When the point defect As_Se (6-fold site) in AgScSe2 [R3m] (1 out of 14) is calculated with HSE (remark: doubtful: the run may have ended in a false, metastable or unconverged electronic or spin state), the calculated widest gap near the Fermi level is 1.498 eV and the calculated gap between filled and empty levels is 0.000 eV.

In the lab, undoped W0.5Mo0.5S2 (alloy, P63/mmc) shows a band gap of 1.4 eV (photoluminescence at ambient conditions). When the point defect Br_S (next to 3 Mo) in ordered W0.5Mo0.5S2 [P-6m2] (1 out of 16) is calculated with optB86b-vdW, the calculated widest gap near the Fermi level is 0.501 eV and the calculated gap between filled and empty levels is 0.000 eV.

We ran DD-PBE0 on BiCuMo2O8 [P1] and found that its calculated widest gap near the Fermi level is 1.700 eV and its calculated gap between filled and empty levels is 1.700 eV.

We ran HSE on α-KLuO8W2 and found that its calculated widest gap near the Fermi level is 5.057 eV and its calculated gap between filled and empty levels is 5.057 eV.

When undoped TeO2 (P41212) is measured, the band gap is 3.58 eV (powder, 295 K, diffuse reflectance). We ran HSE on S substituting for O (site 2 of 3) in TeO2 [Ima2] (1 in 32) and found that its calculated widest gap near the Fermi level is 3.341 eV and its calculated gap between filled and empty levels is 3.341 eV.

We ran HSE on CdS3Zn2 [R3m] and found that its calculated widest gap near the Fermi level is 2.657 eV and its calculated gap between filled and empty levels is 2.657 eV.

As measured, undoped CuInTe2 (I-42d) has a band gap of 1.0 eV. When the point defect Mn_In in chalcopyrite CuInTe2 (doped with 25% manganese) is calculated with r²SCAN (remark: doubtful: the moment doesn't fit the electron count, so bands are partly filled on this k-mesh), the calculated widest gap near the Fermi level is 0.390 eV and the calculated gap between filled and empty levels is 0.000 eV.

We ran DD-r2SCANH on the neutral point defect Al_Te in Al2SnTe [I-42d] (32-atom simulation cell) and found that its calculated widest gap near the Fermi level is 0.671 eV, its calculated gap between filled and empty levels is 0.000 eV, its net spin moment of the cell is 0.999 μB and its largest spin moment on one atom is 0.067 μB.

When a neutral Te-on-Se antisite (site 2 of 2) in a sheet of Mo4S5Se2Te (36-atom cell) is calculated with HSE, the calculated widest gap near the Fermi level is 2.064 eV and the calculated gap between filled and empty levels is 2.064 eV.

When Ag3NO3Se [R3c] is calculated with DFT-LDA, the calculated widest gap near the Fermi level is 0.645 eV and the calculated gap between filled and empty levels is 0.645 eV.

Measurements on LaN2OTa (perovskite) find an optical gap of 2.0 eV (powder, from absorption onset wavelength, diffuse reflectance). When LaN2OTa [Pbcm] is calculated with PBE0, the calculated widest gap near the Fermi level is 2.980 eV and the calculated gap between filled and empty levels is 2.980 eV.

We ran HISS on the point defect Zn_Hg (next to 1 S, 1 Se and 2 Te) in ordered HgS0.25Se0.5Te0.25 [P1] (1 out of 16) and found that its calculated widest gap near the Fermi level is 0.346 eV and its calculated gap between filled and empty levels is 0.346 eV.

When ordered Na2CaGeI0.5Cl5.5 [P1] (long dopant–dopant distance) is calculated with GGA-PBEsol, the calculated widest gap near the Fermi level is 3.341 eV and the calculated gap between filled and empty levels is 3.341 eV.

When SnPt2S2Se4 [P3m1] is calculated with r2SCANh (remark: doubtful), the calculated widest gap near the Fermi level is 0.307 eV and the calculated gap between filled and empty levels is 0.307 eV.

When the point defect Ru_Al in 2H-AlCuO2 [P6_3/mmc] (doped with 12.5% ruthenium) is calculated with AM05, the calculated widest gap near the Fermi level is 1.123 eV and the calculated gap between filled and empty levels is 0.000 eV.

When Ag substituting for Au in RbKAu2S2 [Amm2] (25% Ag) is calculated with M11, the calculated widest gap near the Fermi level is 7.471 eV and the calculated gap between filled and empty levels is 7.471 eV.

We ran HSE on Ge5SnTe6 [Pm] and found that its calculated widest gap near the Fermi level is 0.723 eV and its calculated gap between filled and empty levels is 0.723 eV.

When the point defect P_Si (site 5 of 7) in ordered Sn0.125Si0.875 [P2/m] (1 out of 28) is calculated with HSE, the calculated widest gap near the Fermi level is 0.245 eV and the calculated gap between filled and empty levels is 0.000 eV.

When AlIn6P5Sb2 [P1] is calculated with HSE, the calculated widest gap near the Fermi level is 0.835 eV and the calculated gap between filled and empty levels is 0.835 eV.

We ran DD-r2SCANH on the point defect As_S in AcCsS2 [R-3m] (1 out of 14) (remark: doubtful) and found that its calculated widest gap near the Fermi level is 2.050 eV.

We ran HSE on the point defect N_O (site 3 of 4) in Gd2Mo3O12 [P-42_1m] (1 out of 24) and found that its calculated widest gap near the Fermi level is 2.139 eV, its calculated gap between filled and empty levels is 2.123 eV, its net spin moment of the cell is 29 μB and its largest spin moment on one atom is 6.928 μB.

We ran DD-r2SCANH on a neutral Ti-on-Zr antisite (site 1 of 2) in MgZrTiO5 [Cm] (48-atom cell) and found that its calculated widest gap near the Fermi level is 5.546 eV and its calculated gap between filled and empty levels is 5.546 eV.

Experimentally, Mg2O4Si (forsterite, Pnma) has a band gap of 8.8 eV. When Mg2O4Si [P-3m1] is calculated with PBEsol+U, the calculated widest gap near the Fermi level is 4.759 eV and the calculated gap between filled and empty levels is 4.759 eV.

As measured, undoped GaP (F-43m) has a band gap of 2.2 eV. When Se substituting for Ga in zinc-blende GaP [F-43m] (6.25% Se) is calculated with PBEsol+SOC, the calculated widest gap near the Fermi level is 0.499 eV and the calculated gap between filled and empty levels is 0.171 eV.